DFT results

According to GGA-PBE, the lithium manganese arsenide LiMnAs (No. 129) has a density of states within about 0.2 eV of the Fermi energy of 0.451 states/eV per atom, a spin polarisation in the vicinity of the Fermi level of 6.80 % and a largest atomic spin magnetic moment of 1.933 μB. As measured, LiMnAs (tetragonal, antiferromagnetic, P4/nmm) has an ordered moment of 3.72 μB (for Mn, 1.6 K, neutron powder diffraction).
According to DFT-LDA, AuGaSe2 (I222) (on the lattice of TlGaSe2) (remark: doubtful) has a density of states within about 0.2 eV of the Fermi energy of 0.298 states/eV per atom.
According to GGA-PBEsol, the chromium titanium niobium nitride CrTiNbN3 (No. 156) ((0001) in-plane biaxial strain of -2%) has a density of states within about 0.2 eV of the Fermi energy of 0.433 states/eV per atom, a spin polarisation in the vicinity of the Fermi level of 0.65 %, a largest atomic spin magnetic moment of 2.210 μB, a strain energy Es of 12.66 meV per atom and an average in-plane stress (tensile positive) of -10.55 GPa.
At the PW91 level, the tin zinc telluride SnZnTe2 (No. 166) (external pressure of 4 GPa) shows a density of states within about 0.2 eV of the Fermi energy of 0.320 states/eV per atom and an average Fermi velocity of 8.653 10⁵ m/s.
At the revTPSS level, PdCoPAs (No. 25) shows a density of states within about 0.2 eV of the Fermi energy of 0.517 states/eV per atom.
At the AM05 level, Zr2Hf2C3N (No. 160) (+3% [0001] uniaxial strain, lateral dimensions fixed) shows a density of states within about 0.2 eV of the Fermi energy of 0.172 states/eV per atom.
According to GGA-PBE, GdZn2 (P6/mmm) (at 3 GPa) (remark: doubtful) has a density of states within about 0.2 eV of the Fermi energy of 0.651 states/eV per atom.
At the revPBE level, B2 YRh (Pm-3m) shows a density of states within about 0.2 eV of the Fermi energy of 0.556 states/eV per atom.
According to GGA-PBE, TiTaMo intermetallic (No. 74) (shear strain of +5.4% between the [100] and [001] directions) has a density of states within about 0.2 eV of the Fermi energy of 0.831 states/eV per atom.
According to r²SCAN, Cd5SeTe4 (No. 139) (external pressure of 4 GPa) has a density of states within about 0.2 eV of the Fermi energy of 0.339 states/eV per atom.
According to PBE+D3, GeSi3C6 (Cm) (+2.4% biaxial strain in the (010) plane) has a density of states within about 0.2 eV of the Fermi energy of 0.159 states/eV per atom.
At the revPBE level, niobium nitride (NbN) (No. 186) shows a density of states within about 0.2 eV of the Fermi energy of 0.300 states/eV per atom and an average Fermi velocity of 3.148 10⁵ m/s.
At the GGA-PBE level, AuO2 (Cmcm) shows a density of states within about 0.2 eV of the Fermi energy of 0.770 states/eV per atom.
At the DFT-LDA level, CaF2-type Ga2Pt shows a density of states within about 0.2 eV of the Fermi energy of 0.376 states/eV per atom and an average Fermi velocity of 10.67 10⁵ m/s.
According to GGA-PBEsol, AlIn3N2Sb2 (No. 25) (-1.6% uniaxial strain parallel to [010]) has a density of states within about 0.2 eV of the Fermi energy of 0.371 states/eV per atom, a strain energy Es of 1.283 meV per atom and a σ_uniaxial (tensile > 0) of -0.964 GPa.
According to GGA-PBEsol, the tin silicide Sn2Si3 (No. 8) has a density of states within about 0.2 eV of the Fermi energy of 0.071 states/eV per atom.
According to GGA-PBE, the hafnium zirconium niobium nitride Hf2ZrNb2N5 (No. 107) ((100) in-plane biaxial strain of +1.6%) has a density of states within about 0.2 eV of the Fermi energy of 0.366 states/eV per atom and an average in-plane stress (tensile positive) of 7.738 GPa.
According to GGA-PBE, TiWO4 (Cmmm) (-2.4% biaxial strain in the (001) plane) has a density of states within about 0.2 eV of the Fermi energy of 0.652 states/eV per atom and an average in-plane stress (tensile positive) of -9.738 GPa.
According to r²SCAN, CaSbI (No. 69) has a density of states within about 0.2 eV of the Fermi energy of 0.453 states/eV per atom.
According to GGA-PBEsol, Re2SSe3 (No. 156) (at the lattice parameters of W2SSe3) has a density of states within about 0.2 eV of the Fermi energy of 0.829 states/eV per atom.
At the r²SCAN level, AlIn2N2Sb (No. 44) shows a density of states within about 0.2 eV of the Fermi energy of 0.171 states/eV per atom.
According to GGA-PBEsol, IrCu (P-6m2) (on the lattice of CoCu) has a density of states within about 0.2 eV of the Fermi energy of 0.864 states/eV per atom and an average Fermi velocity of 3.971 10⁵ m/s.
According to GGA-PBE, TaNbCo6 intermetallic (No. 123) (+0.8% uniaxial strain parallel to [001]) has a density of states within about 0.2 eV of the Fermi energy of 1.025 states/eV per atom, a strain energy Es of 0.614 meV per atom and a σ_uniaxial (tensile > 0) of 2.112 GPa.
According to GGA-PBEsol, Eu2SeTe (No. 166) (remark: doubtful) has a density of states within about 0.2 eV of the Fermi energy of 0.614 states/eV per atom and a spin polarisation in the vicinity of the Fermi level of 85.33 %.